We ran GGA-PBEsol on scandium oxide (Sc$_2$O$_3$) in R$\bar{3}$c and found that its shear modulus (Hill average) is 84.96 GPa, its Young's modulus (Hill average) is 221.4 GPa, its elastic constant C11 is 326.8 GPa, its elastic constant C12 is 161.4 GPa, its elastic constant C13 is 119.2 GPa and its elastic constant C33 is 254.8 GPa. In experiments on Sc2O3 (Ia-3), the shear modulus is 90.52 GPa (sonic resonance) and the Young's modulus is 241.24 GPa (ceramic, transparent, low porosity).

We ran SevenNet-0 (machine-learned potential) on ordered Ba$_{0.5}$Sr$_{0.5}$In$_2$O$_4$ in Pm and found that its shear modulus (Hill average) is 36.62 GPa, its Young's modulus (Hill average) is 97.88 GPa, its highest zone-centre vibration of the computed cell is 500.6 cm⁻¹, its energy of mixing from BaIn2O4 and SrIn2O4 in the P21/m structure is 6.907 meV/atom, its Poisson's ratio (Hill average) is 0.336 and its longitudinal speed of sound in a polycrystal is 4.946 km/s.

When ordered Ba$_{0.75}$Ca$_{0.25}$Te in Cmmm is calculated with PET-MAD-S 1.6 (machine-learned potential), the shear modulus (Hill average) is 18.94 GPa, the Young's modulus (Hill average) is 47.71 GPa, the highest zone-centre vibration of the computed cell is 159.4 cm⁻¹, the Poisson's ratio (Hill average) is 0.260, the longitudinal speed of sound in a polycrystal is 3.453 km/s and the transverse speed of sound in a polycrystal is 1.968 km/s.

When AlInSe2 in Cm is calculated with rev-vdW-DF2, the shear modulus (Hill average) is 15.58 GPa, the Young's modulus (Hill average) is 39.14 GPa, the energy of mixing from InSe and AlSe in the R3m structure is -17.43 meV/atom and the Poisson's ratio (Hill average) is 0.256.

When ordered SnS$_{0.2}$Se$_{0.8}$ in I4/mmm is calculated with GGA-PBEsol, the shear modulus (Hill average) is 30.30 GPa, the Young's modulus (Hill average) is 77.23 GPa, the elastic constant C11 is 95.75 GPa, the elastic constant C12 is 63.28 GPa, the elastic constant C13 is 12.18 GPa and the elastic constant C33 is 146.5 GPa.

We ran PET-OMat-S (machine-learned potential) on ordered CsNaSe$_{0.5}$Te$_{0.5}$ in P4mm and found that its shear modulus (Hill average) is 8.35 GPa, its Young's modulus (Hill average) is 21.15 GPa, its elastic constant C11 is 30.36 GPa, its elastic constant C12 is 4.34 GPa, its elastic constant C13 is 10.92 GPa and its elastic constant C33 is 23.10 GPa.

When ordered Cd$_{0.25}$Hg$_{0.25}$Zn$_{0.5}$Te$_{0.25}$Se$_{0.75}$ in Pm is calculated with Stillinger-Weber (force field), the shear modulus (Hill average) is 26.16 GPa, the Young's modulus (Hill average) is 68.57 GPa, the highest zone-centre vibration of the computed cell is 309.8 cm⁻¹, the energy of mixing from CdHgZn2Te4 and CdHgZn2Se4 in the Pm structure is 22.68 meV/atom, the Poisson's ratio (Hill average) is 0.311 and the longitudinal speed of sound in a polycrystal is 3.878 km/s.

When intermetallic WPt$_5$Cu$_4$ in P4/mmm is calculated with EAM (force field), the shear modulus (Hill average) is 52.59 GPa, the Young's modulus (Hill average) is 144.7 GPa, the elastic constant C11 is 295.9 GPa, the elastic constant C12 is 119.8 GPa, the elastic constant C13 is 175.2 GPa and the elastic constant C33 is 221.0 GPa.

When chalcopyrite AgGaS2 in I-42d is calculated with r²SCAN (remark: doubtful), the shear modulus (Hill average) is 20.33 GPa, the Young's modulus (Hill average) is 55.54 GPa, the elastic constant C44 is 23.77 GPa, the Poisson's ratio (Hill average) is 0.366, the longitudinal speed of sound in a polycrystal is 4.539 km/s and the transverse speed of sound in a polycrystal is 2.087 km/s. As measured, it has a shear modulus of 19 GPa, a Young's modulus of 52 GPa, a C44 of 24.1 GPa (tetragonal, single crystal, 298 K) and a Poisson's ratio of 0.37.

We ran MACE-MPA-0 (machine-learned potential) on ordered Ga$_{0.25}$Al$_{0.75}$As$_{0.75}$Sb$_{0.25}$ in Amm2 and found that its shear modulus (Hill average) is 29.47 GPa, its Young's modulus (Hill average) is 76.95 GPa, its Poisson's ratio (Hill average) is 0.305 and its Vickers hardness (empirical estimate) is 4.450 GPa.

When Sr$_2$Pd$_3$ZnSi$_4$ (strontium palladium zinc silicide) in P$\bar{4}$m2 is calculated with PET-OMat-S (machine-learned potential), the shear modulus (Hill average) is 35.77 GPa, the Young's modulus (Hill average) is 94.36 GPa, the elastic constant C11 is 135.0 GPa, the elastic constant C12 is 48.54 GPa, the elastic constant C13 is 70.05 GPa and the elastic constant C33 is 139.2 GPa.

When Cu4ZnHgSn2Se4Te4 in Amm2 is calculated with MACE-MPA-0 (machine-learned potential), the shear modulus (Hill average) is 16.16 GPa, the Young's modulus (Hill average) is 43.36 GPa, the highest zone-centre vibration of the computed cell is 191.5 cm⁻¹, the energy of mixing from Cu2HgSnSe2Te2 and Cu2ZnSnSe2Te2 in the Fmm2 structure is 2.664 meV/atom, the Poisson's ratio (Hill average) is 0.341 and the longitudinal speed of sound in a polycrystal is 3.358 km/s.

When Zr4In2N in I41/amd is calculated with SevenNet-l3i5 (machine-learned potential), the shear modulus (Hill average) is 37.01 GPa, the Young's modulus (Hill average) is 100.2 GPa, the elastic constant C11 is 189.8 GPa, the elastic constant C12 is 91.33 GPa, the elastic constant C13 is 88.65 GPa and the elastic constant C33 is 131.1 GPa.

We ran GGA-PBEsol on WS$_2$O in Cmme and found that its shear modulus (Hill average) is 25.26 GPa, its Young's modulus (Hill average) is 62.10 GPa, its Poisson's ratio (Hill average) is 0.229, its longitudinal speed of sound in a polycrystal is 3.867 km/s, its transverse speed of sound in a polycrystal is 2.291 km/s and its elastic Debye temperature is 266.5 K.

We ran PET-MAD-S 1.6 (machine-learned potential) on ordered CaSe$_{0.8}$Te$_{0.2}$ in I4/m and found that its shear modulus (Hill average) is 32.95 GPa, its Young's modulus (Hill average) is 80.53 GPa, its elastic constant C11 is 100.6 GPa, its elastic constant C12 is 25.55 GPa, its elastic constant C13 is 19.16 GPa and its elastic constant C33 is 105.6 GPa.

When Ca$_6$SeTe$_5$ in C2/m is calculated with GGA-PBEsol, the shear modulus (Hill average) is 26.53 GPa, the Young's modulus (Hill average) is 65.74 GPa, the Poisson's ratio (Hill average) is 0.239, the longitudinal speed of sound in a polycrystal is 4.201 km/s, the transverse speed of sound in a polycrystal is 2.461 km/s and the elastic Debye temperature is 260.8 K.